With r²SCAN, we obtain for U2BiSe [R-3m] a volume of 29.7 Å³ per atom. Calculations on BaLaZr2SbO5 [P4/nmm] with r²SCAN yield a volume of 18.2 Å³ per atom. With GGA-PBEsol, we obtain for Hf3Sn2B4 [P-6m2] a volume of 14.0 Å³ per atom. With r²SCAN, we obtain for KCu2Rh6O12 [C2/m] a volume of 12.9 Å³ per atom. Calculations on Pt4SnSi3 [P21] with r²SCAN yield a volume of 16.7 Å³ per atom. With r²SCAN+D4, we obtain for VO2(OH)·H2O [Pc] a volume of 8.2 Å³ per atom. With r²SCAN, we obtain for NiSiO3 [R-3] a volume of 8.7 Å³ per atom. Calculations on ZrSiBr2F6 [P-421m] with r²SCAN yield a volume of 26.2 Å³ per atom. Calculations on AcB3C3 [Pm-3n] with HSEsol yield a volume of 8.6 Å³ per atom. With r²SCAN, we obtain for Ac3Ru4Ge13 [Pm-3n] a volume of 20.1 Å³ per atom. Calculations on CsZr9Bi6N6 [P31m] with r²SCAN yield a volume of 22.2 Å³ per atom. With r²SCAN, we obtain for Ti2TcNiCuGa [P3m1] a volume of 13.6 Å³ per atom. Calculations on Ti10Si3B17 [Imma] with r²SCAN yield a volume of 9.3 Å³ per atom. Calculations on CaCoSc2SbI4 [R3m] with r²SCANh yield a volume of 32.3 Å³ per atom. With PBE0, we obtain for Ba23Sr6ZnO30 [P1] a volume of 20.2 Å³ per atom. Experimentally, TaN (P6/mmm) has a volume of 11.28 Å³/atom (diffraction). With r²SCAN, we obtain for TaN [P-6] a volume of 11.1 Å³ per atom. Calculations on Ba2ScMoO6 [I4/mmm] with r²SCAN+U yield a volume of 13.8 Å³ per atom. With r²SCAN+rVV10, we obtain for NaCdAs7O18 [R3m] a volume of 11.0 Å³ per atom. With r²SCAN+rVV10, we obtain for CsRh48Te8 [P2/m] a volume of 18.5 Å³ per atom. Calculations on Sc2Hf6Ga3C4Br [P-6m2] with r²SCAN yield a volume of 16.3 Å³ per atom. Calculations on Ca3MgBi2I2 [Cc] with r²SCAN yield a volume of 35.3 Å³ per atom. With r²SCAN+rVV10, we obtain for MgZrS3 [C2/m] a volume of 21.3 Å³ per atom. Calculations on Ba2SrO3 [Immm] with r²SCAN yield a volume of 19.9 Å³ per atom. With r²SCAN, we obtain for TcSi22O44(SO4) [C2] a volume of 12.8 Å³ per atom. With r²SCAN, we obtain for Ba2Si5N8 [Pmn21] a volume of 12.6 Å³ per atom. Calculations on Pd16BeBi7 [P-1] with GGA-PBEsol yield a volume of 17.6 Å³ per atom. In experiments on Ti2O3 (R-3c), the volume is 10.44 Å³/atom (diffraction). Calculations on Ti2O3 [Immm] with r²SCAN yield a volume of 10.5 Å³ per atom. In experiments on CaMgSi2O6 (C2/c), the volume is 10.98 Å³/atom (diffraction). Calculations on diopside (CaMgSi2O6) with r²SCAN+rVV10 yield a volume of 10.9 Å³ per atom. In experiments on Li2GeO3 (Cmc21), the volume is 10.66 Å³/atom (diffraction). Calculations on Li2GeO3 [Cmc21] with r²SCAN yield a volume of 10.6 Å³ per atom. With r²SCAN, we obtain for B3S4I [P3121] a volume of 32.6 Å³ per atom. Experiment gives SF6 (P-3m1) a volume of 12.78 Å³/atom (diffraction). Calculations on SF6 [P-3m1] with r²SCAN+rVV10 yield a volume of 11.9 Å³ per atom. Calculations on Na3Cd2SbO6 [C2/m] with r²SCAN yield a volume of 12.6 Å³ per atom.